DFT results

formula & symmetry & system & theory & volume [Å³ per atom] & measured \\
\hline
Mo2S3Se & P-3m1 & P-3m1 order with 20% unlike pairs & PBE+D3(BJ) & 17.8 & - \\
Ge3SiC2 & No. 156 & - & r²SCAN & 16.7 & - \\
SiO2 & No. 180 & (10-10) in-plane biaxial strain of +1% & r²SCAN & 13.8 & unstrained SiO2 (P6222): volume 13.23 Å³/atom (diffraction) \\
Ce2SnPbO6 & No. 146 & - & PET-OMat-S (machine-learned potential) & 18.1 & - \\
Ag2TaNbO6 & No. 146 & - & PBEsol & 12.0 & - \\
GaAlAs2 & No. 26 & - & revPBE+D3 & 23.3 & - \\
LaB2 & No. 191 & (11-20) in-plane biaxial strain of +1.5% & PET-MAD-S 1.6 (machine-learned potential) & 14.0 & - \\
Nb & Fm-3m & - & rSCAN & 18.6 & Nb (Im-3m): volume 18.07 Å³/atom (diffraction) \\